According to DFT-LDA, PtPdCu2 (space group No. 225) has a calculated energy band gap of 0.00 eV.
At the HISS level, In4GaAs5 (space group No. 119) shows a calculated energy band gap of 0.75 eV. As measured, In0.8Ga0.2As (alloy, zinc blende, F-43m) has a band gap of 0.56 eV (film, 77 K, photoluminescence).
According to r2SCAN+D3(BJ), a two-dimensional structure of VCl3 (space group No. 162) (2L) has a calculated energy band gap of 0.53 eV. Experiment gives VCl3 (R-3) a band gap of 2.08 eV (film, 1 layer, 4.3 K, scanning tunnelling spectroscopy).
At the HSE06 hybrid DFT level, HoPO4 (space group I41/amd) shows a calculated energy band gap of 6.53 eV.
At the evGW0@r2SCAN level, K4SrCd3Bi4 (space group I-42m) shows a calculated energy band gap of 0.48 eV.
At the r2SCAN+D4 level, the (11-20) surface of La2BiTe (space group No. 166) (4.6-Å-thick slab) shows a calculated energy band gap of 0.00 eV.
According to HSE06 hybrid DFT, the (100) surface of TaMo6 (space group No. 139) (4.7-Å-thick slab) has a calculated energy band gap of 0.00 eV.
At the WC level, the (11-20) surface of Ag3Cu4 (space group R-3m) (5.5 Å film) shows a calculated energy band gap of 0.00 eV.
At the HSE06 hybrid DFT level, the (100) surface of Mg4Ag3 (space group No. 139) (5.0-Å-thick slab) shows a calculated energy band gap of 0.00 eV.
At the rVV10 level, a two-dimensional structure of In2GaTeSe2 (space group No. 8) (2L) shows a calculated energy band gap of 0.63 eV.
At the DFT (PBEsol) level, the (010) surface of FeCo6Ga5 (space group No. 65) (18.1-Å-thick slab) shows a calculated energy band gap of 0.00 eV.
At the HISS level, the (010) surface of In3GaP3Sb (space group Amm2) (12.5 Å film) shows a calculated energy band gap of 1.01 eV.
At the HSE12s level, InGa3AsBi3 (space group No. 38) shows a calculated energy band gap of 0.00 eV.
According to PBEsol+DMFT, ScRh2Sn (space group No. 123) has a calculated energy band gap of 0.00 eV.
According to r2SCAN meta-GGA, the (100) surface of ZrRuAl (space group No. 63) (8.2-Å-thick slab) has a calculated energy band gap of 0.00 eV.
According to BEEF-vdW, the (10-10) surface of Zr2CuZn6 (space group No. 164) (9.3-Å-thick slab) has a calculated energy band gap of 0.00 eV.